Computed values

ordered Sr₀.₈Ca₀.₂S [No. 139] was studied in DFT-PBEsol (remark: without LO-TO splitting), where its highest zone-center phonon equals 288 cm⁻¹.
HfScSn [No. 129] was studied in DFT-PBEsol (remark: without LO-TO splitting), where its highest zone-center phonon equals 202 cm⁻¹.
CsS₂V [No. 15] (lattice parameters set to CsVSe₂ values) was studied in PET-OMat-S (machine-learned potential) (remark: without LO-TO splitting), where its highest zone-center phonon equals 424 cm⁻¹.
Within DFT-r2SCAN, Co₄PdPt [No. 10] (lattice parameters set to MnCo₄Pd values) (remark: without LO-TO splitting) is found to have a highest zone-center phonon of 308 cm⁻¹.
Al₂AuBa₂ [No. 166] was studied in MACE-MPA-0 (machine-learned potential) (remark: without LO-TO splitting), where its highest zone-center phonon equals 253 cm⁻¹.
Within PET-OMat-S (machine-learned potential), Ba₃Cl₂IP₃Sr₃ [No. 8] (remark: without LO-TO splitting) is found to have a highest zone-center phonon of 240 cm⁻¹.
Within DFT-r2SCAN, Bi₂O₆PbSn [No. 148] (remark: without LO-TO splitting) is found to have a highest zone-center phonon of 609 cm⁻¹.
Within DFT-r2SCAN, ordered LuTe₀.₅S₀.₅ [No. 160] (remark: without LO-TO splitting) is found to have a highest zone-center phonon of 301 cm⁻¹.
Within DFT-r2SCAN, AsIn₆NP₄ [No. 146] ((0001) biaxial strain, ε = -2%) (remark: without LO-TO splitting) is found to have a highest zone-center phonon of 481 cm⁻¹.
LaYMn2Co2Sb4 [C222] was studied in DFT-PBEsol (remark: without LO-TO splitting), where its highest zone-center phonon equals 264 cm⁻¹.
Within PET-MAD-S 1.6+D3(BJ) (machine-learned potential), ordered In₀.₅Al₀.₅As₀.₂₅P₀.₇₅ [No. 156] (remark: without LO-TO splitting) is found to have a highest zone-center phonon of 445 cm⁻¹.
B-V2O5 [C2/c] (+3% shear strain between [001] and [010]) was studied in DFT-PBEsol (remark: without LO-TO splitting), where its highest zone-center phonon equals 947 cm⁻¹. When unstrained V2O5 (layered V2O5 (PDF 41-1426), Pmmn) is measured, the highest zone-centre phonon is 996 cm⁻¹ (powder, operando Raman spectroscopy).
CGdSn [No. 129] was studied in DFT-HSE06 (remark: doubtful: it relaxed to a cell whose proportions differ from the given one's by over 8%; without LO-TO splitting), where its highest zone-center phonon equals 512 cm⁻¹.
Within DFT-PBEsol, ordered Cd₀.₈Hg₀.₂S [No. 119] (remark: without LO-TO splitting) is found to have a highest zone-center phonon of 286 cm⁻¹.
BaAu2SnTe4 [I222] was studied in MACE-MPA-0 (machine-learned potential) (remark: without LO-TO splitting), where its highest zone-center phonon equals 173 cm⁻¹.
HfZr2S2Se4 [P3m1] was studied in rVV10 (remark: without LO-TO splitting), where its highest zone-center phonon equals 303 cm⁻¹.